First-principles data

orthorhombic CuHf4N2 [#63]
functional: r2SCAN meta-GGA
computed band-gap energy: 0.00 eV

AgZnGaS3 [Cm]
functional: HSE06 hybrid DFT
computed band-gap energy: 1.98 eV

orthorhombic Si2CN4 [#41]
functional: DD-r2SCANH
computed band-gap energy: 7.23 eV

tetragonal Ni7Fe5 [#123]
functional: r2SCAN meta-GGA
computed band-gap energy: 0.00 eV

tetragonal SnBe2SiAs4 [#82]
functional: HSE06 hybrid DFT
computed band-gap energy: 1.31 eV

rhombohedral Na8Si7O18 [#166]
functional: HSE06 hybrid DFT
computed band-gap energy: 6.50 eV

Li2CdI4 [I-42m], start: r²SCAN
functional: GW (G0W0 from r2SCAN)
computed band-gap energy: 5.02 eV

Zr2Se3S3 [Pm]
functional: DD-r2SCANH with spin-orbit coupling
computed band-gap energy: 1.36 eV

double perovskite RuLa2NaO6
functional: HSE06 hybrid DFT
computed band-gap energy: 2.73 eV

cubic strontium germanate (SrGeO3) [#221]
functional: HSE06 hybrid DFT
computed band-gap energy: 1.97 eV
measured: band gap 2.8 eV (cubic perovskite)

Al2WO6 [P42/mnm]
functional: HSE06 hybrid DFT
computed band-gap energy: 3.05 eV

rhombohedral Al4C3 [R-3m]
functional: rev-vdW-DF2
computed band-gap energy: 1.36 eV
measured: band gap 3.0 eV (approximate value)

rhombohedral AlCdAsS [#160]
functional: HSE06 hybrid DFT
computed band-gap energy: 2.10 eV

Ag2CdSiSe2S2 [C2]
functional: HSE06 hybrid DFT
computed band-gap energy: 1.77 eV

Tb2CoGa8 [P4/mmm]
functional: r2SCAN meta-GGA
remark: 4f levels left out
computed band-gap energy: 0.00 eV

rhombohedral ScSbSe3 [#160]
functional: DD-RSH-CAM with spin-orbit coupling
computed band-gap energy: 1.04 eV

monoclinic ZnSrB2O5 [#15]
functional: r2SCANh
computed band-gap energy: 5.72 eV

monoclinic ScBiS2 [#15]
functional: r2SCAN+rVV10
computed band-gap energy: 0.00 eV

cubic ordered Mg0.25Zn0.75Te [#215]
functional: HSE06 hybrid DFT
computed band-gap energy: 2.31 eV
measured: Mg0.25Zn0.75Te (alloy, F-43m): band gap 2.4 eV (UV-vis-NIR transmittance)

CsGdS4 [P4/nbm]
functional: HSE06 hybrid DFT
computed band-gap energy: 2.09 eV

CdFe2O4 spinel ferrite
functional: HSE06 hybrid DFT
computed band-gap energy: 3.41 eV
measured: band gap 2.3 eV (n-type)

orthorhombic W3Sr5O14 [#41]
functional: r2SCAN meta-GGA
computed band-gap energy: 2.84 eV

monoclinic VAcO4 [#14]
functional: HSE06 hybrid DFT
computed band-gap energy: 5.29 eV

monoclinic CrFeY2O6 [#14]
functional: r2SCAN meta-GGA
computed band-gap energy: 1.46 eV

triclinic Ta2LaSrO3N3 [#1]
functional: r2SCAN meta-GGA
computed band-gap energy: 1.39 eV

triclinic Ti3MgLa2Ba2O12 [#1]
functional: HSE06 hybrid DFT
computed band-gap energy: 3.79 eV

tetragonal zinc aluminum telluride (ZnAl2Te4) [#82]
functional: HSE06 hybrid DFT
computed band-gap energy: 2.53 eV

tetragonal WLaSrKO6 [#134]
functional: HSE06 hybrid DFT
computed band-gap energy: 4.06 eV

lanthanum stannate pyrochlore
functional: DD-r2SCANH with spin-orbit coupling
computed band-gap energy: 5.46 eV
measured: optical gap 3.93 eV (cubic, hydrothermal powder, 13 nm crystallites, from absorption edge, UV-vis diffuse reflectance)

orthorhombic ZnLa2O4 [#62]
functional: r2SCAN meta-GGA
computed band-gap energy: 3.28 eV

tetragonal La2SrSe4 [#122]
functional: r2SCAN meta-GGA
computed band-gap energy: 2.29 eV

Ag2HgSiTe3Se [Cm]
functional: G0W0 with spin-orbit coupling
computed band-gap energy: 0.91 eV